{"compound": "hexagonal HfW17Se36", "space_group": "P-6m2", "method": "r²SCAN+rVV10", "average volume per atom [Å3/atom]": 20.8}
{"compound": "Y5Al3", "space_group": "P63/mcm", "method": "r2SCAN", "average volume per atom [Å3/atom]": 27.6}
{"compound": "Zr6ON2", "space_group": "P-31m", "method": "r2SCAN", "average volume per atom [Å3/atom]": 16.0}
{"compound": "V2GaN MAX phase", "system": "ISPIN = 1", "method": "r2SCAN", "average volume per atom [Å3/atom]": 11.5}
{"compound": "A15 trivanadium silicide", "measured": "volume 13.03 Å³/atom (diffraction)", "method": "r2SCAN", "average volume per atom [Å3/atom]": 12.8}
{"compound": "monoclinic Ba2AuZn3", "space_group": "Cm", "method": "r2SCAN", "average volume per atom [Å3/atom]": 25.9}
{"compound": "tetragonal Ti3TcZn2", "space_group": "P4/mmm", "method": "r2SCAN", "average volume per atom [Å3/atom]": 15.3}
{"compound": "CaTeO3", "space_group": "Pca21", "measured": "CaTeO3 (P-1): volume 16.41 Å³/atom (200 K, diffraction)", "method": "r²SCAN+rVV10", "average volume per atom [Å3/atom]": 16.8}